Calculated properties

La2Co7 (R-3m, No. 166) by r2SCAN -> cell volume per atom 15.4 Å^3/atom
CeU2S5 (Pna21, No. 33) by r2SCAN -> cell volume per atom 22.8 Å^3/atom
LiGeN (P63mc, No. 186) by r2SCAN+rVV10 -> cell volume per atom 11.9 Å^3/atom
CaMnN3 (Cmcm, No. 63) by r2SCAN -> cell volume per atom 12.6 Å^3/atom
Ba3SnGe2O8 (P-3m1, No. 164) by r2SCAN -> cell volume per atom 16.8 Å^3/atom
Cs3TbF6 (Fm-3m) by r2SCAN -> cell volume per atom 24.7 Å^3/atom; vs measured: volume = 23.53 Å³/atom (diffraction)
Na3In3IrO8 (R-3m, No. 166) by r2SCAN -> cell volume per atom 12.9 Å^3/atom
Tl2VIBr5 (Imm2, No. 44) by r2SCAN+U+rVV10 -> cell volume per atom 30.6 Å^3/atom
K3La3USe8 (R-3m, No. 166) by r2SCAN+rVV10 -> cell volume per atom 33.4 Å^3/atom
Hf3Ni2IrGa3 (P-62m, No. 189) by r2SCAN -> cell volume per atom 15.8 Å^3/atom
WO3 (Pm) by r2SCAN -> cell volume per atom 15.8 Å^3/atom; vs measured: WO3 (P21/c): volume = 13.24 Å³/atom (diffraction)
Ca3CoN3 (P63/m, No. 176) by r2SCAN -> cell volume per atom 15.8 Å^3/atom